Calculated properties

Within HISS, a (112̄0)-oriented surface of InZnVF₆ (space group P312, no. 149) (8.0 Å film) is found to have a theoretical band gap of 4.1 eV.
Within r²SCAN, a sheet of ScBi2SbSe6 (space group Cm) (1 layer) is found to have a theoretical band gap of 1.1 eV.
A (001)-oriented surface of Nb₆Mo₅Cu (space group Immm, no. 71) (6.7 Å film) was studied in r²SCAN, where its theoretical band gap equals 0.0 eV.
A (001)-oriented surface of low-temperature orthorhombic sodium cyanide (space group Pmmn, no. 59) (19.4 Å film) was studied in HSE06, where its theoretical band gap equals 6.1 eV.
A (101)-oriented surface of Au₂ZnAt₄ (space group I4̄2m, no. 121) (5.7 Å film) was studied in HSEsol, where its theoretical band gap equals 3.0 eV.
Within GW (G₀W₀@PBEsol), a (100)-oriented surface of LaTl₅S₄ (space group C2/m, no. 12) (16.6 Å film) is found to have a theoretical band gap of 2.0 eV.
A (100)-oriented surface of In₂AsSb (space group P4/nmm, no. 129) (11.3 Å film) was studied in HISS, where its theoretical band gap equals 0.0 eV. As measured, InAs0.50Sb0.50 (alloy, zinc blende, F-43m) has a band gap of 0.11 eV (film, 5 K, magneto-infrared transmission).
Within HSE06, Ta2WGe6 (space group C222) is found to have a theoretical band gap of 0.0 eV.
Within SCAN+rVV10, NbMoWSSe₅ (space group Cm, no. 8) is found to have a theoretical band gap of 0.0 eV.
A (101̄0)-oriented surface of ZrPtSi (space group P6₃mc, no. 186) (10.9 Å film) was studied in HSE06, where its theoretical band gap equals 0.0 eV.
A (100)-oriented surface of CaPdBN (space group P4/nmm, no. 129) (13.1 Å film) was studied in r²SCAN (remark: doubtful: the gap is so narrow that the bands may be crossed or inverted), where its theoretical band gap equals 0.1 eV.
Within HSE06, Zr8Pt2In3Ga3 (space group I4/mmm) is found to have a theoretical band gap of 0.0 eV.
Within HISS+SOC, CsRbAg₆Te₃S (space group Cm, no. 8) is found to have a theoretical band gap of 2.6 eV.
palladium monoselenide (PdSe) (space group P4₂/mmc, no. 131) was studied in r²SCAN+SOC, where its theoretical band gap equals 0.0 eV. When PdSe (B34, P42/m) is measured, the band gap is 0.2 eV (polycrystal, thermal gap, n-type).
A (100)-oriented surface of SrIr₂In₂ (space group P4/nmm, no. 129) (4.5 Å film) was studied in HSEsol, where its theoretical band gap equals 0.0 eV.
La2NiAu2 (space group C2/m) was studied in WC, where its theoretical band gap equals 0.0 eV.
Within HSE06, Zn4CdIn3Ga4 (space group I4mm) is found to have a theoretical band gap of 0.0 eV.
Within LDA, a (100)-oriented surface of NbRh₅ (space group Cmmm, no. 65) (5.7 Å film) is found to have a theoretical band gap of 0.0 eV.
Within HSE06, ScTi3Co2Ni6 (space group Cm) is found to have a theoretical band gap of 0.0 eV.
Within HSEsol, GaAl₃BAs₅ (space group Imm2, no. 44) is found to have a theoretical band gap of 1.4 eV.
Within HSE06, a (101)-oriented surface of Nb₃Si₂ (space group P4/mbm, no. 127) (9.3 Å film) is found to have a theoretical band gap of 0.0 eV.
Within HSE12+SOC, an ultrathin sheet of Pt₂SSe₂Te (space group P2₁, no. 4) (3 layers) is found to have a theoretical band gap of 1.6 eV.
Within HSE12s, a (010)-oriented surface of MgHgS₂ (space group Pna2₁, no. 33) (8.1 Å film) is found to have a theoretical band gap of 3.0 eV.
Within HSE06, a (100)-oriented surface of LiAgSO₄ (space group I4̄, no. 82) (5.1 Å film) is found to have a theoretical band gap of 4.7 eV.